First-principles data

B2 AlRh (Pm-3m) | GGA-PBEsol | E_f: -1.07 eV atom⁻¹; vs experiment: formation enthalpy = -1.102 eV/atom (powder, direct synthesis calorimetry)
FePdB₂ (Amm2) | GGA-PBEsol | E_f: -0.16 eV atom⁻¹
BaMnPbSb (Imm2) | GGA-PBEsol (remark: doubtful: it includes the strain energy of another functional's geometry) | E_f: -0.23 eV atom⁻¹
HfZrVO₆ (P3m1) | GGA-PBE | E_f: -2.88 eV atom⁻¹